Simulation summary

Task: estimate the r2SCAN result for TiCo7 (Fm-3m).
Answer: average volume per atom 11.3 Å3/atom

Q: What does r2SCAN+rVV10 give for BaAl2Po4 (P4/nbm)?
A: The average volume per atom is 37.5 Å3/atom.

Task: estimate the r2SCAN+U result for VF2 (P42/mnm).
Answer: average volume per atom 12.5 Å3/atom
In the lab, it shows a volume of 12.44 Å³/atom (diffraction).

Task: estimate the r2SCAN+U result for Rb2KMnF6 (I4/mmm).
Answer: average volume per atom 17.4 Å3/atom

Task: estimate the PBE result for Hf2GeO6 (P42/mnm).
Answer: average volume per atom 11.8 Å3/atom

Q: What does r2SCAN+rVV10 give for CsCrBrCl2 (Cc)?
A: The average volume per atom is 27.9 Å3/atom.

Task: estimate the HSE06 result for Ba2PbHfO6 (P4/mbm).
Answer: average volume per atom 15.0 Å3/atom

Task: estimate the r2SCAN+rVV10 result for BeSO4·4H2O (I-4c2).
Answer: average volume per atom 9.3 Å3/atom
Experimentally, BeSO4·4H2O (I-4c2) has a volume of 9.55 Å³/atom (diffraction).

Task: estimate the HSE06 result for Sr2Ge3O8 (R-3m).
Answer: average volume per atom 12.6 Å3/atom

Q: What does r2SCAN give for YAgTe2 (Fd-3m)?
A: The average volume per atom is 29.4 Å3/atom.

Q: What does r2SCAN+rVV10 give for Rb2GeSe3 (C2/m)?
A: The average volume per atom is 33.5 Å3/atom.
In experiments on it, the volume is 33.99 Å³/atom (diffraction).

Task: estimate the r2SCAN+rVV10 result for NaCl-type GdS.
Answer: average volume per atom 21.6 Å3/atom

Task: estimate the r2SCAN result for Sr3Fe3O8 (Cm).
Answer: average volume per atom 12.5 Å3/atom

Task: estimate the PBEsol result for Zr2TiNi9 (R-3m).
Answer: average volume per atom 12.2 Å3/atom

Q: What does PBE give for La2Y2N2S3 (C2/m) (no spin)?
A: The average volume per atom is 22.8 Å3/atom.

Q: What does r2SCAN+rVV10 give for KVF3 (I4/mcm)?
A: The average volume per atom is 13.8 Å3/atom.
As measured, KVF3 (Pm-3m) has a volume of 14.10 Å³/atom (diffraction).

Q: What does r2SCAN give for Nb2OsAl3 (P63/mmc)?
A: The average volume per atom is 15.5 Å3/atom.

Q: What does r2SCAN+rVV10 give for K3Ru4P5 (C2/m)?
A: The average volume per atom is 21.3 Å3/atom.

Task: estimate the r2SCAN result for BiU2O2 (I4/mmm).
Answer: average volume per atom 20.2 Å3/atom

Q: What does r2SCAN+rVV10 give for Tl2Cd3PoTe3 (P21/m)?
A: The average volume per atom is 34.6 Å3/atom.

Q: What does r2SCAN+rVV10 give for BaHfSe3 (Cmcm)?
A: The average volume per atom is 27.0 Å3/atom.

Task: estimate the HSE06 result for In2ThF6 (P-62m).
Answer: average volume per atom 17.8 Å3/atom

Task: estimate the r2SCANh result for V6O11 (P-1).
Answer: average volume per atom 10.0 Å3/atom
In the lab, V6O11 (P-1) shows a volume of 10.00 Å³/atom (diffraction).

Task: estimate the PBE result for Zn2TaN3 (Cmc21).
Answer: average volume per atom 12.9 Å3/atom

Q: What does r2SCAN give for NaEuPO4 (P1)?
A: The average volume per atom is 12.8 Å3/atom.

Q: What does PBE+D3 give for Li4SrCa5 (R-3m)?
A: The average volume per atom is 33.0 Å3/atom.

Task: estimate the r2SCAN result for Rb2Ba2U2O9 (C2).
Answer: average volume per atom 18.1 Å3/atom

Task: estimate the PBE result for CaB4 (P4/mbm).
Answer: average volume per atom 10.5 Å3/atom

Q: What does PBE give for CaY2O4 (Fd-3m)?
A: The average volume per atom is 16.0 Å3/atom.

Task: estimate the r2SCAN result for FrMnF3 (P63/mmc).
Answer: average volume per atom 19.9 Å3/atom

Task: estimate the r2SCAN+rVV10 result for In7Si8O16Se7 (P-6).
Answer: average volume per atom 20.2 Å3/atom

Task: estimate the r2SCAN result for BaHfSiO5 (C2/c).
Answer: average volume per atom 14.2 Å3/atom